DFT results

r2SCAN meta-GGA run on LiMgCoPb (F-43m), on the lattice of LiMgPtPb finished: N(E) within ~0.2 eV of EF = 0.539 states/eV per atom, avg. Fermi velocity vF = 3.148 10⁵ m/s, spin polarisation of the electronic states near the Fermi level = -70.01 %, largest atomic spin magnetic moment = 1.824 Bohr magnetons
HSE06+D3(BJ) run on 1T-TiSe2 (P-3m1), at 4 GPa, started as octahedral (1T) finished: computed band-gap energy = 0.00 eV [expt.: TiSe2 (P-3m1) at ambient pressure: band gap = 0.07 eV]
DFT (PBEsol) run on CaRbSbCl6 (P312) finished: atomic volume = 33.1 Å³ per atom
DFT (PBEsol) run on Fe2PdNi5 (Pbam), +1% biaxial strain in the (001) plane finished: longest Fe–neighbour distance in the first coordination sphere = 2.644 Å, perpendicular strain ε⊥ along the (001) normal = -1.210 %